Simulation summary

Within DFT (r2SCAN), MnFeSn4 (P4/m, tetragonal) is found to have a formation energy of 0.1 eV atom⁻¹. Within DFT (r2SCAN), Cs2KLaAs2 (Ibam) is found to have a formation energy of -0.9 eV atom⁻¹. Within DFT (r2SCAN), ZnNi3Fe2O8 (Imm2, orthorhombic) is found to have a formation energy of -1.4 eV atom⁻¹. perovskite rubidium manganese trifluoride was studied in DFT-PBE, where its formation energy equals -2.6 eV atom⁻¹. Within r²SCAN+rVV10, LaScOSe2 (Pnma, orthorhombic) is found to have a formation energy of -2.8 eV atom⁻¹. Within DFT (r2SCAN), K3SbS4 (Cmc21) is found to have a formation energy of -1.1 eV atom⁻¹. Within DFT (r2SCAN), Li8Cu3Sb4 (P-43m, cubic) is found to have a formation energy of -0.5 eV atom⁻¹. ScAl2CON (R-3m, rhombohedral) was studied in DFT (r2SCAN), where its formation energy equals -1.8 eV atom⁻¹. Within DFT (r2SCAN), Ce2ScB6C3 (P6/mmm, hexagonal) is found to have a formation energy of -0.7 eV atom⁻¹. When Cu2GeS3 (Cc) is measured, the formation enthalpy is -214 kJ/mol (by electromotive force measurements). monoclinic copper germanium sulfide was studied in DFT (r2SCAN), where its formation energy equals -0.4 eV atom⁻¹. Within r²SCAN+rVV10, LiGaP2S6 (P312, trigonal) is found to have a formation energy of -0.6 eV atom⁻¹. Measurements on Al(OH)3 (P21/c) find a formation enthalpy of -1293 kJ/mol, or -1.915 eV/atom (298.15 K, HF solution calorimetry). alumina trihydrate (Al(OH)3) (R3c, rhombohedral) was studied in r²SCAN+D4, where its formation energy equals -1.9 eV atom⁻¹. Within DFT (r2SCAN), Hf2FeSi2 (C2/m) is found to have a formation energy of -0.7 eV atom⁻¹. Within r²SCAN+U, Cr2HF7 (I41md, tetragonal) is found to have a formation energy of -2.7 eV atom⁻¹. Within DFT (r2SCAN), Mn2Fe4AlS8 (C2) is found to have a formation energy of -0.8 eV atom⁻¹. Experiment gives LiCl (Fm-3m) a formation enthalpy of -408.27 kJ/mol (powder, 298.15 K, solution calorimetry). wurtzite lithium chloride was studied in r²SCAN+rVV10, where its formation energy equals -2.1 eV atom⁻¹. CaRu4Zn2Ge2 (I4/mmm) was studied in DFT (r2SCAN), where its formation energy equals -0.2 eV atom⁻¹. Within DFT-PBE, Sc2Ti3Co9Al5 (R3m, rhombohedral) is found to have a formation energy of -0.5 eV atom⁻¹. K2CuPdCl6 (P21/m, monoclinic) was studied in r²SCAN+rVV10, where its formation energy equals -1.4 eV atom⁻¹. V6Ge2C (P-3m1, trigonal) was studied in DFT (r2SCAN), where its formation energy equals -0.4 eV atom⁻¹. CsVBr3 (P63/mmc, hexagonal) was studied in r²SCAN+U, where its formation energy equals -1.6 eV atom⁻¹. Within r²SCAN+U, NiMn(HF2)2F2 (P21/c, monoclinic) is found to have a formation energy of -2.2 eV atom⁻¹. Co3Cr3Se8 (R-3m, rhombohedral) was studied in DFT (r2SCAN), where its formation energy equals -0.6 eV atom⁻¹. Within DFT (r2SCAN), cubic perovskite CsCaF3 (Pm-3m) is found to have a formation energy of -3.8 eV atom⁻¹. V6Ni16Si7 (Fm-3m) was studied in DFT (r2SCAN), where its formation energy equals -0.5 eV atom⁻¹. Y2Ta7Ir3B8 (Pmmm) was studied in DFT-PBE, where its formation energy equals -0.8 eV atom⁻¹. Within DFT (r2SCAN), Ir10B (P3m1, trigonal) is found to have a formation energy of 0.0 eV atom⁻¹. K2Be5H12 (P-4) was studied in DFT (r2SCAN), where its formation energy equals -0.2 eV atom⁻¹. MnBeGe (P63/mmc) was studied in DFT (r2SCAN), where its formation energy equals 0.0 eV atom⁻¹. BeUN2 (P4/mmm, tetragonal) was studied in DFT (r2SCAN), where its formation energy equals -1.2 eV atom⁻¹. perovskite potassium vanadium trifluoride (Pm-3m, cubic) was studied in DFT-PBE, where its formation energy equals -2.6 eV atom⁻¹. Within DFT (r2SCAN), BaAlH2 (R-3m) is found to have a formation energy of -0.5 eV atom⁻¹.